Computed values

According to PET-OMAD-S (machine-learned potential), WMoN2 (P-3m1) has a single-crystal elastic constant C44 of 297.2 GPa.

According to PBEsol, Zr3HfO8 (P-4m2) (+2% (001) biaxial strain) has an energy relative to the unstrained structure of 14.81 meV per atom and an avg. in-plane stress (+ = tension) of 10.86 GPa.

At the HSE06@PBE level, spinel cadmium gallate (+1% equibiaxial strain in (001), other strain components zero) shows a calculated Eg (direct) of 3.190 eV. When unstrained CdGa2O4 (Fd-3m) is measured, the band gap is 3.5 eV (powder, diffuse reflectance).

According to PBEsol, InGaN2 (P-6m2) has a D(E) averaged from about 0.2 eV below to about 0.2 eV above EF of 0.008 states/eV per atom.

According to HSE03, titanium orthosilicate (Cmmm) (-2.25% (010) biaxial strain) has a calculated band gap of 2.40 eV.

According to PBEsol, LiNbO3-type lithium tantalate (+2.4% equibiaxial strain in (11-20), other strain components zero) has a conduction-band effective mass of 0.82 m_0.

At the PBEsol level, LuBa2Cu3O6 (P4/mmm) (+2% (110) biaxial strain) shows a D(E) averaged from about 0.4 eV below to about 0.4 eV above EF of 0.408 states/eV per atom, an energy relative to the unstrained structure of 6.393 meV per atom and an avg. in-plane stress (+ = tension) of 3.384 GPa.

According to PET-OMat-S (machine-learned potential), In3AlP2As2 (Fmm2) (Amm2 atomic arrangement with 50% mixed pairs) has a total energy with respect to the Pmm2-ordered phase of -7.016 meV per atom.

At the rev-vdW-DF2 level, silicon carbide (P-6m2) (+2.4% (0001) biaxial strain) shows a volume per atom of 14.4 Å^3/atom. In the lab, unstrained SiC (24-layer polytype, R3m) shows a volume of 10.37 Å³/atom (diffraction).

According to PBEsol, manganese telluride (P6_3/mmc) (at 4 GPa) (remark: doubtful) has a D(E) averaged from about 0.2 eV below to about 0.2 eV above EF of 0.549 states/eV per atom.

According to PET-OMat-S (machine-learned potential), w-BN (P63mc) (-2.25% biaxial strain in the (0001) plane) has a lowest optical-branch frequency at the BZ center (negative for an imaginary mode) of 460.6 cm-1.

According to PBE+U, EuCu2P4 (Fddd) has a net magnetic moment μ of 1.00 Bohr magnetons per atom.

According to PBE, Sr3V4In (I4/mcm) has a net magnetic moment μ of 0.00 Bohr magnetons per atom.

According to PET-OMat-S (machine-learned potential), rock-salt barium telluride (Fm-3m) has a volume per atom of 44.6 Å^3/atom. In the lab, it shows a volume of 42.62 Å³/atom (diffraction).

At the Stillinger-Weber (force field) level, zinc-blende ZnSe (F-43m) (+3.6% biaxial strain in the (001) plane) shows an energy relative to the unstrained structure of 17.77 meV per atom and an avg. in-plane stress (+ = tension) of 3.516 GPa.

According to PBE, WRuSi (F-43m) (remark: doubtful) has a D(E) averaged from about 0.2 eV below to about 0.2 eV above EF of 0.078 states/eV per atom.